First-principles data

| Crystal | Symmetry | Case | Theory | Remark | Result | lab value |
|---|---|---|---|---|---|---|
| (11-20) AlAsGaN surface | P3m1 | 5.3 Å film | MACE-MPA-0 (machine-learned potential) | - | surface energy 0.44 J/m² | - |
| Nb2CN | P-6m2 | Cl substituting for C, 1 in 12 | PBE | doubtful: it includes the strain energy of another functional's geometry | substitution energy 0.56 eV | - |
| Al<sub>2</sub>B<sub>4</sub>MnV<sub>3</sub> | Cm | - | r2SCAN | - | volume 9.8 Å³ per atom | - |
| InGa2As3 | P1 | neutral Ga vacancy (site 1 of 4), 24-atom cell, from the pure elements | PBEsol | doubtful | formation energy 3.00 eV | - |
| Mg4GeSiO8 | P3m1 | neutral O vacancy (site 4 of 4), 28-atom cell | r2SCAN | - | largest shift of a host atom 0.267 Å | - |
| (11-20) GaInN<sub>2</sub> surface | R3m | 6.8 Å film | HSE06@PBE | - | ionization energy 6.20 eV | - |
| LuB2C2 | P4/mbm | - | PBEsol | - | density of states within about 0.4 eV of the Fermi level 0.152 states/eV per atom; shear modulus (Hill average) 131.0 GPa; Young's modulus (Hill average) 321.0 GPa; elastic constant C11 559.6 GPa; elastic constant C12 247.6 GPa; elastic constant C13 32.48 GPa | - |
| LaPd2In | P63/mmc | (10-10) surface, 4.0 Å film | PBEsol | - | mean distance to the nearest neighbour 2.683 Å; distance between the film's outermost nuclei 2.514 Å; shortest distance between two atoms 2.674 Å | - |
| (001) rock salt CHf surface | - | 9.3 Å film | PBE | - | density of states within about 0.2 eV of the Fermi level 0.140 states/eV per atom | - |
| (010) CHf<sub>4</sub>N<sub>3</sub> surface | C2/m | 8.0 Å film | r2SCAN | - | density of states within about 0.2 eV of the Fermi level 0.490 states/eV per atom | - |
| Se<sub>2</sub>Sn | - | isolated sheet | PBE+D3(BJ) | - | calculated widest gap near the Fermi level 0.875 eV; calculated gap between filled and empty levels 0.875 eV | - |
| body-centered cubic Sr | - | - | PBE | - | volume 53.8 Å³ per atom | Sr (Fm-3m): volume 56.32 Å³/atom (diffraction) |
| AlBN2 | P3m1 | neutral H interstitial, under -1% of biaxial strain in the (0001) plane, 36-atom cell, from the pure elements | PBEsol | - | formation energy 1.93 eV | - |
| In2GaAlP4 | Cm, no. 8 | (010) facet, 8.0 Å thick film | r2SCAN | - | electron affinity 3.98 eV | - |
| In5P3Sb2 | Imm2 | - | PBEsol | - | formation energy -0.12 eV per atom | - |
| NbTa | P2<sub>1</sub>/m | - | PET-OMAD-S (machine-learned potential) | - | shear modulus (Hill average) 22.88 GPa; Young's modulus (Hill average) 65.53 GPa; Poisson's ratio (Hill average) 0.432; longitudinal speed of sound in a polycrystal 3.850 km/s; transverse speed of sound in a polycrystal 1.331 km/s; elastic Debye temperature 173.2 K | Nb0.5Ta0.5 (alloy, Im-3m): Debye temperature 261 K |